According to PBE, neutral Se on the Pd site in cubic palladium diselenide (24-atom host supercell, Pd-rich regime) has a formation energy of 2.4 eV.
According to PBE+D3(BJ), a 2D sheet of ordered Zr$_{0.5}$Ti$_{0.5}$SnS$_4$ (space group P2) (1-layer slab) has a cleavage energy of 0.4 J/m2.
According to PBE+D3, a S substitutional on N (next to 1 Ge and 3 Si) in GeSi$_2$N$_4$ (space group Imma) (1 of 16 replaced) has a calculated widest gap near the Fermi level of 1.091 eV and a calculated gap between filled and empty levels of 0.000 eV.
According to PBEsol, a Zr substitutional on Ti in tetragonal strontium titanate (1 of 8 replaced) has a substitution energy of -0.3 eV.
At the PBE+D3(BJ) level, a 2D sheet of antimony trisulfide (space group C2/m) (2-layer) shows a cleavage energy of 0.3 J/m2.
At the PET-OMat-S (machine-learned potential) level, a neutral Cu monovacancy in CoCu (space group P$\bar{6}$m2) (36-atom host supercell, Cu-rich regime) shows a formation energy of 1.1 eV.
At the optB86b-vdW level, a 2D sheet of WSSe (space group R3m) (1-layer slab) shows a hole mass (harmonic mean over directions) of 0.472 m_e.
At the r2SCAN level, a neutral Ge monovacancy (site 10 of 10) in SnGe$_{10}$Si (space group Pm) (24-atom supercell, referenced to the pure elements) (remark: doubtful: it includes the strain energy of another functional's geometry) shows a formation energy of 2.0 eV.
According to HSE06, a 2D sheet of NiGaS$_2$Cl$_2$ (remark: doubtful: a missing or small moment may come from starting with too little spin, or none) has a largest spin moment on one atom of 0.000 μB.
According to PBE+D3, a sheet of Sn2GeSe6 (space group C2/m) (2 layers) has an electron affinity of 5.5 eV.
According to PBE, ordered Zr$_{0.5}$Ti$_{0.5}$NbN$_2$ (space group C2/m) has a shortest distance between two atoms of 2.142 Å.
According to PBE+D3, Cs2CdHgF6 (space group Fm-3m) (remark: doubtful) has a hole mass (harmonic mean over directions) of 0.937 m_e.
At the PBE level, the (10$\bar{1}$0) face of PtPdSi (space group P$\bar{6}$2m) (16.8-Å-thick slab) shows a density of states within about 0.2 eV of the Fermi level of 0.255 states/eV per atom.
According to PBE, the (100) face of Zn$_2$CdO$_3$ (space group Cmc2$_1$) (10.2-Å-thick slab) has a calculated band gap of 0.9 eV.
According to PBE, the (10$\bar{1}$1) face of ilmenite-type lithium niobate (space group R$\bar{3}$) (13.0-Å-thick slab) has a mean distance to the nearest neighbour of 1.904 Å, a distance between the film's outermost nuclei of 12.33 Å and a shortest distance between two atoms of 1.769 Å.
At the PW91 level, the (11$\bar{2}$0) face of cadmium germanium nitride (space group P3m1) (9.8-Å-thick slab) (remark: doubtful: it includes the strain energy of another functional's geometry) shows a surface energy of 0.5 J/m2.
At the LDA level, fluorite cadmium fluoride shows a lattice constant a of 5.291 Å, a density of 6.746 g/cm³, a mean distance to the nearest neighbour of 2.291 Å and a shortest distance between two atoms of 2.291 Å. Measurements on CdF2 (Fm-3m) find a = 5.4 Å (fluorite, 298 K) and a density of 6.382 g/cm³ (293 K, given as specific gravity).
At the PW91 level, a N substitutional on O in OICl (space group R$\bar{3}$) (1 of 12 replaced) (remark: doubtful: it includes the strain energy of another functional's geometry) shows a substitution energy of 3.4 eV.
At the LAK level, Ni$_3$Sn$_2$Sb$_2$ (space group C2/m) (-1% biaxial strain in the (001) plane, indexed on the ordered cell) shows a density of states within about 0.4 eV of the Fermi level of 0.403 states/eV per atom.
At the PBE level, a 2D sheet of ordered MoSSe$_{0.5}$Te$_{0.5}$ (space group Pm) (1-layer slab) (remark: doubtful) shows a mean electron effective mass of 1.09 m_e.
According to PBEsol, a neutral P vacancy in SrCuP (space group P63/mmc) (24-atom cell) has a density of states within about 0.4 eV of the Fermi level of 0.265 states/eV per atom.
At the HSEsol level, In$_2$SbGa$_6$Al$_3$P$_{12}$ (space group C2) shows a calculated band gap of 0.3 eV.
According to PET-OMat-S (machine-learned potential), a neutral N monovacancy (site 8 of 8) in ZrSi$_2$N$_4$ (space group Pm) (28-atom supercell, referenced to the pure elements) has a formation energy of 3.3 eV.
At the HSE06 level, CsCdIBr2 (space group P4/mmm) shows a calculated band gap of 1.3 eV.
According to SevenNet-l3i5 (machine-learned potential), MoSn$_2$ (space group P6$_2$22) (remark: doubtful: it relaxed to a cell whose proportions differ from the given one's by over 8%) has a volume of 20 Å³/atom.
At the PBE+D3(BJ) level, As substituting for S (site 2 of 4) in ZrSnS4 (space group P-3m1) (1 in 24) shows a lattice constant a of 3.647 Å, a lattice constant c of 23.15 Å, a mean distance from the doped site to its 3 nearest neighbours of 2.728 Å and a change in volume per atom of 0.420 %.
According to PBEsol, L12 Ag$_3$Au has a volume of 17 Å³/atom.
At the PBE level, ordered AlAs$_{0.25}$P$_{0.5}$Sb$_{0.25}$ (space group Pmm2) (remark: doubtful) shows a mean electronic relative permittivity of 9.645.
At the PBEsol level, the (010) face of Pt2Mo-type VNi$_2$ (7.0-Å-thick slab) shows a density of states within about 0.2 eV of the Fermi level of 1.258 states/eV per atom.
At the PBE+D4 level, a 2D sheet of gamma-indium monoselenide (space group R3m) (1-layer slab) shows a calculated band gap of 1.6 eV. In the lab, InSe (gamma, layered, R3m) shows an optical gap of 1.9 eV (few layers, 2 layers, photoluminescence).
According to rev-vdW-DF2, ordered Sn$_{0.25}$Ge$_{0.75}$S$_{0.375}$Se$_{0.625}$ (space group Pm) has a mean spacing of the layers of 11.18 Å.
According to PBE, a neutral N vacancy (site 2 of 3) in Ga2Al2N3P (space group Pmm2) (32-atom cell, from the pure elements) (remark: doubtful: it includes the strain energy of another functional's geometry) has a formation energy of 3.7 eV.